DFT results

MACE-MPA-0 (machine-learned potential) run on Li2BaTiO4 in I-42m finished: volume per atom = 14 Å^3/atom
PBEsol run on LiMgPdSn-type MnCoNiAl finished: volume per atom = 11 Å^3/atom
PBEsol run on cubic TiO2 in Fm-3m finished: volume per atom = 9 Å^3/atom; vs expt.: TiO2 (P42/mnm): volume 10.38 Å³/atom (diffraction)
OFR2 run on IrNiPb4 in P4/mmm finished: volume per atom = 23 Å^3/atom